First-principles data

Q: What does DFT-PBE give for tetragonal MnFePd$_{6}$ (P4/mmm)?
A: The calculated electronic band gap is 0.00 eV.

Q: What does DFT-PBEsol give for orthorhombic PbSi$_{2}$C$_{2}$Sn (Imm2) (P = 3 GPa)?
A: The calculated electronic band gap is 0.00 eV.

Q: What does GW (G0W0 from PBE) give for GeSiO4 (Cmmm) (-1% biaxial strain in the (100) plane)?
A: The calculated electronic band gap is 5.88 eV.

Q: What does HSE06@PBE give for Lu2ZnS4 (Fd-3m) (on the lattice of Lu2CdS4)?
A: The calculated electronic band gap is 1.79 eV.
Measurements on unstrained Lu2ZnS4 (olivine type, Pnma) find a band gap of 3.7 eV.

Q: What does DFT-PBE give for PtBiTe (P213)?
A: The calculated electronic band gap is 0.00 eV.
Experimentally, PtBiTe (pyrite type) has a band gap of 0 eV (a metal, no gap).

Q: What does hybrid DFT (HSE06) give for a nanosheet of SnTiSSe$_{3}$?
A: The calculated electronic band gap is 0.00 eV.

Task: estimate the vdW-DF-cx result for hexagonal PbCl$_{2}$ (P6$_{3}$mc).
Answer: calculated electronic band gap 2.95 eV
In experiments on PbCl2 (orthorhombic, Pnma), the band gap is 4.86 eV (5 K, from n=1 and n=2 excitons, assumed hydrogenic, exciton series).

Task: estimate the PBE+D3 result for orthorhombic CuBiSCl$_{2}$ (Cmcm).
Answer: calculated electronic band gap 0.61 eV
Experiment gives it a band gap of 1.44 eV (polycrystal, optical transmission).